Calculated properties

| compound | symmetry | case | theory | theoretical band gap Eg [eV] | experiment |
|---|---|---|---|---|---|
| PbLi2Sn intermetallic | Fm-3m | (110) face, 7.4 Å film | PBEsol | 0.0 | - |
| CuSnO2 | P4mm | sheet, 3 layers | PBEsol | 0.0 | - |
| ordered Hf0.5Zr0.5Br1.5Cl2.5 | P1 | - | HSE06@PBE | 4.6 | - |
| cubic InP | F-43m | - | PBE+D3(BJ) | 0.4 | band gap = 1.35 eV (cubic (-43m)) |
| TiO2 (titanium oxide) | Pnma | (010) face, 7.5 Å film | PBE | 3.2 | bulk TiO2 (phase not stated): band gap = 3.1 eV (298 K) |
| Ba2CuO3 | Immm | (001) surface, 19.4 Å film | PBE | 0.0 | - |
| ordered SnS1.5Te0.5 | Ima2 | - | PBE+D3 | 0.0 | - |
| BN | P-6m2 | 2D sheet, 3 layers | HSE06 | 5.8 | BN (P-6m2): optical gap = 6.1 eV (film, 1 layer, 10 K, deep-UV reflectance and photoluminescence) |
| ScInTa2O8 (scandium indium tantalum oxide) | P2 | - | mBJ | 5.1 | - |
| ZnSiCS | - | (11-20) film, about 8 Å thick (on the ordered crystal's own axes), with Se for the outermost S | HSE06@PBE | 1.7 | - |
| AgCuGeSe3(010) surface | Cm | 8.2 Å film | PBE+D3 | 0.6 | - |
| C3GeSi3Sn | Pmm2 | - | r2SCAN+rVV10 | 0.0 | - |
| ClOV | Pmmn | - | r2SCAN+D3(BJ) | 0.2 | optical gap = 2.1 eV (roughly, at an unstated temperature, by optical absorption, on thin flakes) |
| IrAl3 intermetallic | R-3m | - | r2SCAN | 0.0 | - |
| YSc2InN4 (yttrium scandium indium nitride) | P2/m | - | HSE06 | 1.9 | - |
| ordered In0.5Al0.5N(11-20) surface | R3m | 9.9 Å film | r2SCAN | 1.2 | In0.5Al0.5N (alloy, wurtzite, P63mc): optical gap = 2.56 eV (film, sputtered on sapphire, degenerate n-type 10^20-10^21 cm-3, Burstein-Moss shifted) |
| ZrS3 (zirconium sulfide) | - | 2D sheet | PBE | 1.1 | - |
| NaBi | P4/mmm | (110) surface, 12.0 Å film | PBEsol | 0.0 | bulk NaBi (P4/mmm): band gap = 0 eV (a metal, no gap) |
| Sr2PH | P3m1 | (11-20) surface, 4.4 Å film | HSE06 | 2.0 | - |
| ordered InSe0.5S0.5 | P3m1 | 2D sheet, 1 layer | HSE06@PBE | 2.5 | - |
| Au4Br3Cl | Imm2 | - | HSE06 | 2.5 | - |
| TlScF4 (thallium scandium fluoride) | P4/mmm | - | r2SCAN | 4.9 | - |
| ordered AlAs0.5Sb0.5 | Pmm2 | - | HSE06 | 1.3 | - |
| InI (indium iodide) | Cmcm | (001) face, 11.7 Å film | PBE | 1.8 | - |